Computed values

When CdMgTe4Zn2 (Pm) is calculated with mBJ, the computed smallest direct gap is 2.237 eV.
We ran GW (G₀W₀@PBEsol) on cubic Cs3Sb (Fm-3m) and found that its computed smallest direct gap is 1.960 eV. In experiments on Cs3Sb (alloy, Fd-3m), the band gap is 1.6 eV (300 K).